Hf4AuC2As (space group #187) | r2SCAN | volume: 16.1 Å³/atom
Cd4SSe2Te (space group #65) | SevenNet-l3i5 (machine-learned potential) | formation energy: -0.42 eV atom⁻¹
Ag2ZnPbTe4 (space group #121), under an applied pressure of 2 GPa | HISS | volume: 31.3 Å³/atom
TaAgPtPd (space group #119) | HSE06 | theoretical Eg: 0.00 eV
SrNi2Si2N (space group #139) | r2SCAN | lowest zone-centre optic mode frequency (negative when imaginary): 138.7 1/cm
Ta2Co (space group #140), -3% isotropic strain within the (001) plane | PET-OMAD-S (machine-learned potential) | volume: 14.6 Å³/atom [experiment: unstrained Ta2Co (I4/mcm): volume 15.49 Å³/atom (diffraction)]
nickel metasilicate (space group #148), ε_[0001] = -1.5%, uniaxial | DD-RSH-CAM | theoretical Eg: 7.84 eV
Sr3CaLi2 (space group #123), lattice fixed to that of Sr3CaZn2 | PBEsol | bulk resistivity at room temperature: 27.9 μΩ·cm
Sr2CuInO3S (space group #129) | HSE06 | cell length a: 4.092 Å | c-axis lattice parameter: 15.55 Å | mass density: 5.532 g/cm³ | average nearest-neighbor distance: 2.265 Å | shortest In–X distance (X in the first shell): 2.080 Å | distance from indium to the furthest atom in its first coordination sphere: 2.083 Å [experiment: a = 4.092 Å (powder XRD)]
Ti3Ag (space group #223), -3% equibiaxial strain in (001), other strain components zero | PBEsol | lowest zone-centre optic mode frequency (negative when imaginary): 127.6 1/cm
PtNiRu2 (space group #123) | vdW-DF3-opt1 | N(E) within ~0.4 eV of EF: 1.529 states/eV per atom
Hf2SnTiO8 (space group #35) | PBEsol | hole effective mass (harmonic mean over directions): 1.921 m_0 | Hill-averaged shear modulus GH: 100.4 GPa | modulus of elasticity (Hill average): 260.6 GPa | Poisson's ratio νH in the Hill approximation: 0.297 | polycrystalline longitudinal sound velocity: 6.773 km s⁻¹
Ag2Al (space group #63) | r2SCAN | N(E) within ~0.2 eV of EF: 0.268 states/eV per atom | intraband plasma frequency ωp (isotropic average): 7.550 eV | ⟨ρλ⟩ (orientational average): 10.32 10⁻¹⁶ Ω m²
ZnHg2SeTe2 (space group #156) | r2SCAN+D3(BJ) | volume: 30.6 Å³/atom
LaLuV2O8 (space group #119) | HISS | average electron effective mass: 1.07 m_0
Sc2AlF9 (space group P-3m1) | GW (G0W0@HSE06) | theoretical Eg: 12.08 eV
tetragonal lanthanum orthovanadate (space group #141) | r2SCAN | elastic stiffness constant C44: 37.41 GPa | ω_max(Γ) of the simulation cell: 884.8 1/cm | Poisson's ratio νH in the Hill approximation: 0.362 | polycrystalline longitudinal sound velocity: 5.962 km s⁻¹ | polycrystalline transverse sound velocity: 2.775 km s⁻¹ | Debye temperature derived from elastic moduli: 375.6 K
TiMoS3Se (space group #156), ε_[11-20] = +2.25%, uniaxial | r2SCAN+D3(BJ) | volume: 19.3 Å³/atom
Ta2HfC2Si (space group I4mm) | PET-MAD-S 1.6 (machine-learned potential) | bulk modulus B0: 189 GPa
V2CGe MAX phase, under an applied pressure of 6 GPa | revTPSS | volume: 11.2 Å³/atom
BeO (space group P42/mnm), -1% biaxial strain in the (110) plane | PBEsol | strain energy Es: 2.441 meV atom⁻¹ | average of the two in-plane principal stresses (tension taken as positive): -4.946 GPa
Mn2InGa (space group #123) | PET-OMat-S (machine-learned potential) | Hill-averaged shear modulus GH: 51.88 GPa | modulus of elasticity (Hill average): 129.2 GPa | elastic stiffness constant C11: 177.0 GPa | elastic stiffness constant C12: 41.11 GPa | elastic stiffness constant C13: 54.12 GPa | elastic stiffness constant C33: 116.6 GPa
RhCu4 (space group #87) | HSE06 | elastic stiffness constant C33: 189.0 GPa | elastic stiffness constant C44: 73.62 GPa | Poisson's ratio νH in the Hill approximation: 0.354 | polycrystalline longitudinal sound velocity: 4.767 km s⁻¹ | polycrystalline transverse sound velocity: 2.267 km s⁻¹ | Debye temperature derived from elastic moduli: 328.5 K
Sc2InTe (space group #160) | PBEsol | formation energy: -0.67 eV atom⁻¹
CdRuF6 (space group #148) | LDA | formation energy: -2.25 eV atom⁻¹
Zr3NbC4 (space group #65) | r2SCAN | mass density: 6.857 g/cm³ | average nearest-neighbor distance: 2.303 Å | cell length a: 6.579 Å | cell parameter along the b axis: 9.291 Å | c-axis lattice parameter: 3.285 Å | mean distance d_avg of the 6 nearest atoms from the Nb site: 2.284 Å
NaLiCdO2 (space group P3m1), -3% biaxial strain in the (11-20) plane | r2SCAN | lowest zone-centre optic mode frequency (negative when imaginary): 123.0 1/cm | average high-frequency dielectric constant: 3.863 | polarization-averaged long-wavelength refractive index: 1.965
Ga3AlAsSb3 (space group #25), -1.2% isotropic strain within the (100) plane | SCAN0 | theoretical minimum direct band gap: 1.785 eV
MgZn3S3Se (space group R3m) | mBJ | theoretical Eg: 3.62 eV
Sc4IrAg3 (space group P4/mmm) | PET-OMat-S (machine-learned potential) (remark: without LO-TO splitting) | ω_max(Γ): 264 1/cm
InSbF6 (space group C2/m), +1.5% shear strain between [100] and [010] | SevenNet-l3i5+D3(BJ) (machine-learned potential) (remark: doubtful: the cells may differ in a second way, such as a distortion that only some of them made, so their differences needn't come from the stated change) | strain energy Es: -1.606 meV atom⁻¹
Ba2Zn (space group #139) | OFR2 | formation energy: -0.14 eV atom⁻¹